{"formula": "CsCdBr3", "sg": "P63/mmc", "xc": "GGA-PBE", "theoretical band gap [eV]": 2.96, "observed": "optical gap 4.1 eV (experimental value quoted from earlier work)"}
{"formula": "orthorhombic Li₂Ga", "sg": "Cmcm", "case": "(010) surface plane, 4.7 Å slab", "xc": "DFT-LDA", "theoretical band gap [eV]": 0.00}